Calculated properties

compound	space group	system	theory	remark	cell volume per atom [Å3/atom]	experimental value
GaAlPBi	Pmm2	-	PET-OMAD-S (machine-learned potential)	-	25.4	-
WMoRu	P4/nmm	-	r2SCAN meta-GGA	-	15.3	-
Pt3Ni2Cd	P4/mmm	-	MS0	doubtful	14.1	-
Na2ZnSiS4	I-4	-	r2SCAN meta-GGA	-	22.0	-
MoNb2W3	P4/mmm	-	SG4	-	16.2	-
TaNbFe	Imma	-	MACE-MPA-0 (machine-learned potential)	-	16.0	-
Ta4Cr3	I4/mmm	-	r2SCAN meta-GGA	-	15.1	-
Zr2CS MAX phase	P63/mmc	-	r2SCAN meta-GGA	-	15.5	volume 15.12 Å³/atom (diffraction)
Sc2MoO6	I-42m	-	r2SCAN meta-GGA	-	12.1	-
SnSi2	I41/amd	biaxially strained by -1.5% in the (001) plane	GFN1-xTB (tight binding)	-	24.7	-
TaWRu4Pt2	I4/mmm	-	SevenNet-l3i5 (machine-learned potential)	-	15.1	-
V5MoN6	P-62m	-	PET-OMat-S (machine-learned potential)	-	8.9	-
GaBiS2	P2/c	-	PET-OMat-S (machine-learned potential)	-	23.3	-
Mg2CdZnTe4	P-4m2	biaxially strained by +2% in the (110) plane	LDA+U	-	31.5	-
RhNi3Al4	Im-3m	-	rMS-RPBEl	-	12.4	-
GdPd2In	Immm	-	PET-OMat-S (machine-learned potential)	-	20.1	GdPd2In (Fm-3m): volume 19.27 Å³/atom (diffraction)
HfAu5	P-62m	-	HISS	-	17.8	-
CsAgOsO4	I-4	-	r2SCAN meta-GGA	-	22.9	-
ZrNiSi	P4/nmm	-	MACE-MPA-0 (machine-learned potential)	-	15.3	-
CaMg3Ge8	R-3m	-	DFT (PBEsol)	-	21.4	-
InTaO4	Cmmm	+2% uniaxial strain along [100]	r2SCAN meta-GGA	-	12.6	unstrained InTaO4 (P2/c): volume 11.98 Å³/atom (diffraction)
Hf2Ge	I4/mcm	-1% [110] uniaxial strain	PET-MAD-S 1.6 (machine-learned potential)	-	19.0	-
BaCrF6	R-3	-	SevenNet-0 (machine-learned potential)	-	19.9	BaCrF6 (R-3m): volume 13.83 Å³/atom (diffraction)
zinc indate	R3m	-	r2SCAN+D4	-	13.0	-
MnIr2	Cmmm	-	r2SCAN meta-GGA	-	13.9	-
K2NiF4-type rubidium tetrafluorozincate	-	-	PET-MAD-S 1.6 (machine-learned potential)	-	16.6	-
Ag2Cu	I4/mmm	-	r2SCAN meta-GGA	-	15.4	-
TiCoAg	I4mm	-	DFT (PBEsol)	-	14.1	-
C5H3ClN2O2	P1	at p = 6 GPa	r2SCAN+D3(BJ)	-	9.1	C5H3ClN2O2 (P1) at ambient pressure: volume 11.50 Å³/atom (100 K, diffraction)
silver aluminum disulfide	Pna21	at p = 6 GPa	DFT (PBEsol)	-	19.3	AgAlS2 (P3m1) at ambient pressure: volume 18.14 Å³/atom (diffraction)
zinc-blende magnesium selenide	F-43m	biaxially strained by +0.75% in the (111) plane	r2SCAN meta-GGA	-	26.4	-
IrPt3	I4/mmm	-	r2SCAN+rVV10	-	14.8	-